Computed values

Fe5Si (space group P-3m1); PBEsol; ρ (I ∥ a) at room temperature 24 micro-ohm cm; c-axis resistivity at room temperature 18 micro-ohm cm
Fe2Co4AlSi (space group R-3m); PBEsol; ρ (I ∥ a) at room temperature 5.9 micro-ohm cm; c-axis resistivity at room temperature 6.5 micro-ohm cm
ScCrRh4Al2 (space group P4/mmm); PBEsol; ρ (I ∥ a) at room temperature 64 micro-ohm cm; ρ (I ∥ b) at room temperature 82 micro-ohm cm; c-axis resistivity at room temperature 130 micro-ohm cm
SrIn2 (space group P6_3/mmc); r2SCAN; ρ (I ∥ a) at room temperature 35 micro-ohm cm; c-axis resistivity at room temperature 79 micro-ohm cm
TaB2 (space group I41/amd); PBEsol + SOC; ρ (I ∥ a) at room temperature 8.6 micro-ohm cm; c-axis resistivity at room temperature 9.5 micro-ohm cm; vs observed: TaB2 (P6/mmm): resistivity 14 μΩ cm, resistivity 14 μΩ cm (295 K, handbook value)
Sc5As4Se (space group Immm); r2SCAN; ρ (I ∥ a) at room temperature 18 micro-ohm cm; ρ (I ∥ b) at room temperature 16 micro-ohm cm; c-axis resistivity at room temperature 21 micro-ohm cm
Sc3Sb2Te (space group Immm); r2SCAN; ρ (I ∥ a) at room temperature 21 micro-ohm cm; ρ (I ∥ b) at room temperature 20 micro-ohm cm; c-axis resistivity at room temperature 22 micro-ohm cm
ZrRe2 (space group P6_3/mmc); PBEsol + SOC; ρ (I ∥ a) at room temperature 94 micro-ohm cm; c-axis resistivity at room temperature 89 micro-ohm cm
NbNiAs (space group Pnma); r2SCAN; ρ (I ∥ a) at room temperature 30 micro-ohm cm; ρ (I ∥ b) at room temperature 38 micro-ohm cm; c-axis resistivity at room temperature 29 micro-ohm cm
Sr2PdPt3Al4 (space group P-4m2); r2SCAN; ρ (I ∥ a) at room temperature 20 micro-ohm cm; c-axis resistivity at room temperature 41 micro-ohm cm
Mo2RhPt (space group Pmm2); PBEsol + SOC; ρ (I ∥ a) at room temperature 9.1 micro-ohm cm; ρ (I ∥ b) at room temperature 11 micro-ohm cm; c-axis resistivity at room temperature 14 micro-ohm cm
DyPdGa (space group Pnma); r2SCAN; ρ (I ∥ a) at room temperature 37 micro-ohm cm; ρ (I ∥ b) at room temperature 39 micro-ohm cm; c-axis resistivity at room temperature 67 micro-ohm cm
LiRh3 (space group Imm2); r2SCAN; ρ (I ∥ a) at room temperature 7.5 micro-ohm cm; ρ (I ∥ b) at room temperature 19 micro-ohm cm; c-axis resistivity at room temperature 12 micro-ohm cm
Fe2Ir (space group Cmcm); PBEsol; ρ (I ∥ a) at room temperature 18 micro-ohm cm; ρ (I ∥ b) at room temperature 17 micro-ohm cm; c-axis resistivity at room temperature 23 micro-ohm cm
Ba2TaO4 (space group I4/mmm); PBEsol + SOC; ρ (I ∥ a) at room temperature 29 micro-ohm cm; c-axis resistivity at room temperature 74 micro-ohm cm
Mn2Ga5 (space group P4/mbm); PBEsol; ρ (I ∥ a) at room temperature 36 micro-ohm cm; c-axis resistivity at room temperature 33 micro-ohm cm